- La₄SnPb₃O₄ (space group I4mm): HSE06 atomic volume 24 Å³/atom
- YZrAl (space group P4/nmm): HSE06 E_form -0.3 eV per atom
- MgZrRuRh (space group P4mm): LDA atomic volume 15 Å³/atom
- Al₅As₂P₃ (space group R3m), +1.5% biaxial strain in (0001), no Poisson relaxation: HSE06 calculated band gap E_g 2.1 eV
- SrBi₂O₆ (space group P-31m), +1.5% biaxial strain parallel to (10-10): r2SCAN+SOC atomic volume 16 Å³/atom [experimental value: unstrained SrBi2O6 (P-31m): volume = 15.77 Å³/atom (diffraction)]
- Cu5In (space group C2/m), -1.5% biaxial strain in the (001) plane: PET-OMat-S (machine-learned potential) atomic volume 13 Å³/atom
- Si₆GeCSn₄ (space group C2), -1.2% biaxial strain parallel to (001): OFR2 D(E) averaged from about 0.4 eV below to about 0.4 eV above E_F 0.126 states/eV per atom
- Pb2SeTe (space group P3m1), at 0.5 GPa: r2SCAN crystallographic density D_x 6.603 g/cm^3, average nearest-neighbor distance ⟨d_NN⟩ 3.057 Å, mean Pb-site bond distance (CN = 4) 3.087 Å
- HgO (space group P6₃mc): HSE06 (remark: doubtful: it relaxed to a cell whose proportions differ from the given one's by over 8%) atomic volume 18 Å³/atom [experimental value: HgO (Imm2): volume = 16.13 Å³/atom (diffraction)]
- LuIr₄Au (space group F-43m): HSE06 atomic volume 17 Å³/atom
- SrCa₄S₅ (space group C2/m): BLYP (remark: doubtful: it includes the strain energy of another functional's geometry) E_form -2.3 eV per atom
- MoRu₅ (space group P-62m): r2SCAN atomic volume 14 Å³/atom
- CdSnPAs (space group I2₁2₁2₁), +1% biaxial strain parallel to (100): N12 energy relative to the unstrained structure 1.136 meV atom⁻¹, average in-plane stress (tensile positive) 0.771 GPa
- MgAl₂SeS₂Te (space group P1): PBEsol static ε_r 8
- TiBrCl₂ (space group P1): r2SCAN+D3(BJ)-ATM E_form -1.9 eV per atom
- Bi₂S₂Se (space group Immm): r2SCAN calculated band gap E_g 1.0 eV
- BaSrAuAs (space group F-43m): r2SCAN crystallographic density D_x 6.931 g/cm^3, average nearest-neighbor distance ⟨d_NN⟩ 3.381 Å, lattice parameter a 7.809 Å, mean As-site bond distance (CN = 8) 3.381 Å
- Cs₂HfBrI₅ (space group I4mm): r2SCAN+SOC (remark: doubtful) conduction-band effective mass 1.32 m₀
- Sr₂Pb₄Sb₃As (space group Cm): PBEsol G_H 19.83 GPa, Young's modulus (Voigt–Reuss–Hill average) 49.86 GPa, VRH Poisson's ratio 0.257, longitudinal wave velocity of the polycrystalline aggregate 2.874 km s⁻¹, shear sound speed (polycrystalline) 1.644 km s⁻¹, Debye temperature Θ_D from the average sound velocity 170.1 K
- ZnMoN₂ (space group P6₃/mmc), +1.5% biaxial strain in (10-10), no Poisson relaxation: PET-MAD-S 1.6+D3(BJ) (machine-learned potential) (remark: without LO-TO splitting) highest Γ-point phonon frequency 737 1/cm
- Cu₄Zn₂Si₂Se₅S₃ (space group P1), [001], [100] shear strain component = +6.75%: LDA calculated band gap E_g 0.9 eV
- YGaO₃ (space group R-3c): MS0 calculated minimum vertical band gap 4.586 eV
- Ti₂MoZr₆N₃ (space group C2/m), under uniaxial strain of -1% in the [010] direction: r2SCAN+rVV10 atomic volume 17 Å³/atom
- Ti₂PdTe₃Se₃ (space group R3), fixed PdPt₂Te₃Se₃ cell: r2SCAN+rVV10 D(E) averaged from about 0.2 eV below to about 0.2 eV above E_F 0.571 states/eV per atom